PBE+D3(BJ) predicts that a nanosheet of Al2SeS (space group P-3m1, No. 164) (2 layers) has an ionization potential of 5.81 eV.

r2SCAN gives SnGe(0001) (space group R-3m, No. 166) (21.2 Å film, hydrogen-capped) (remark: doubtful: it includes the strain energy of another functional's geometry) a γ (relative to bulk and molecular H2) of 0.449 J/m2.

PBE+D3(BJ) predicts that InAlO3 (space group C2/m) has a CBM effective mass of 0.29 m0.

PBE gives AuAgI2(11-20) (space group R3m, No. 160) (9.1 Å film) (remark: doubtful: the cells may differ in a second way, such as a distortion that only some of them made, so their differences needn't come from the stated change) an electron affinity of 3.77 eV.

PBEsol predicts that MoCrSi2(001) (space group P21, No. 4) (4.7 Å film) has a work function of 4.19 eV.

PW91 predicts that a sheet of Mo3SeS5 has a calculated electronic band gap of 1.59 eV.

LDA predicts that LaCu2InO4(010) (space group C2/m, No. 12) (7.3 Å film) has an electron affinity of 3.38 eV.

PBE predicts that the (110) surface of CsCl-type LiAg (space group Pm-3m) (6.7 Å film) has an E_surf of 0.62 J/m2.

rev-vdW-DF2 predicts that a neutral W vacancy (VW) (site 3 of 4) in W4Se7Te (space group P3m1, No. 156) (36-atom cell) (remark: doubtful) has a total spin magnetic moment of the cell of 0.215 μ_B and a max. atomic spin moment m_s of 0.047 μ_B.

LDA gives a Se dopant on a S site (SeS) (site 5 of 6) in HfNbSnS6 (space group P3m1, No. 156) (1 in 24) (remark: doubtful: it includes the strain energy of another functional's geometry) a substitutional energy of 0.37 eV.

r2SCAN gives a Ca dopant on an Y site (CaY) in MgYAg (space group P31m, No. 157) (1 in 9) an a of 7.608 Å, a unit cell dimension c of 4.235 Å, a mean distance between the dopant and its 11 nearest neighbours of 3.311 Å and a volume change per atom of 0.574 %.

PBE predicts that a Ga dopant on a Pt site (GaPt) (next to 1 Ge, 2 Ir, 2 Pt and 5 Si) in IrPt3GeSi3 (space group Pm, No. 6) (8.33% Ga) has an a of 5.640 Å, a unit cell dimension b of 3.655 Å, a unit cell dimension c of 6.052 Å, a mean distance between the dopant and its 10 nearest neighbours of 2.736 Å and a volume change per atom of 0.902 %.

BLYP+U gives a (110)-oriented slab of ZnS (zinc sulfide) (about 10 Å thick, with Te for the outermost S) an ionization potential of 4.45 eV.

r2SCAN+D3(BJ) gives a neutral O interstitial (O_i) in Ga2Al2GeO8 (space group C2/m, No. 12) (39-atom cell, from the pure elements) (remark: doubtful: it includes the strain energy of another functional's geometry) a formation energy of 2.52 eV.

When YSeH (P-6m2) is measured, a = 3.833 Å. PBEsol predicts that YSeH (space group P-6m2, No. 187) has an a of 3.793 Å and a unit cell dimension c of 3.850 Å.

r2SCAN predicts that PbWS4(001) (space group I41/a, No. 88) (3.9 Å film) has an ionization potential of 6.16 eV.

PBEsol gives Ag3SnP7(010) (space group P21/m, No. 11) (16.5 Å film) an ionization potential of 5.11 eV.

optB88-vdW predicts that ZnSiN2 (zinc silicon nitride) (space group R3m, No. 160) has a CBM effective mass of 0.24 m0.

HSE06@PBE gives M-type lutetium tantalate(010) (space group C2/c, No. 15) (5.4 Å film) a calculated electronic band gap of 5.65 eV.

PBE predicts that KSbSe2(001) (space group P2/c, No. 13) (6.3 Å film) has an electron affinity of 3.76 eV.

LDA gives a neutral Zr vacancy (VZr) in Hf2ZrS5Te (space group P3m1, No. 156) (36-atom cell, from the pure elements) (remark: doubtful: it includes the strain energy of another functional's geometry) a formation energy of 9.17 eV.

As measured, Cu2Sb (P4/nmm) has a = 3.99, c = 6.09 Å (Cu2Sb type). r2SCAN gives Cu2Sb (dicopper antimonide) (space group P4/nmm, No. 129) an a of 3.999 Å and a unit cell dimension c of 6.059 Å.

In the lab, NiTi2 (Fd-3m) shows a formation enthalpy of -83.68 kJ/mol (298 K). AM05 gives NiTi2 (space group Fm-3m, No. 225) (remark: doubtful: it includes the strain energy of another functional's geometry) a formation energy from the elements of 0.11 eV per atom.

PBE gives Sc6InSnC2 (space group Fm-3m, No. 225) a cell volume per atom of 18.8 Å³ per atom.

PBEsol gives ZrTiSi4(010) (space group P21/m, No. 11) (3.6 Å film) a density of states within about 0.2 eV of the Fermi energy of 0.517 states/eV per atom.

PET-OMat-S+D3(BJ) (machine-learned potential) predicts that a P dopant on a Se site (PSe) in BiSb3SeTe5 (space group R3m, No. 160) (1 in 4) has a substitutional energy of 0.92 eV.

PBEsol gives S-MgCuAl2(001) (10.7 Å film) an E_surf of 1.56 J/m2.

When Ti2AlC0.5N0.5 (alloy, 211 MAX phase, P63/mmc) is measured, the density is 4.2 g/cm³. PBE gives Ti4Al2CN (space group P-3m1, No. 164) an a of 3.034 Å, a unit cell dimension c of 13.67 Å, a ρ of 4.138 g/cm³, an average nearest-neighbor distance ⟨d_NN⟩ of 2.285 Å and a separation of the closest pair of atoms of 2.092 Å.

PBEsol predicts that Au substituting for Pt in RuPtAl2 (space group Fm-3m) (1 in 8) has a density of states within about 0.4 eV of the Fermi energy of 0.379 states/eV per atom.

PBEsol gives Y2Sc3N5(100) (space group C2/m, No. 12) (4.7 Å film) an E_surf of 3.08 J/m2.

PET-OMat-S+D3(BJ) (machine-learned potential) predicts that a neutral Na vacancy (VNa) in hexagonal sodium bismuthide (space group P63/mmc, No. 194) (24-atom cell, Bi-rich) has a formation energy of 0.45 eV.

PET-OMat-S+D3(BJ) (machine-learned potential) gives a Cd dopant on an In site (CdIn) (site 2 of 4) in In4Se3S (space group P3m1, No. 156) (1 in 16) a substitutional energy of 0.58 eV.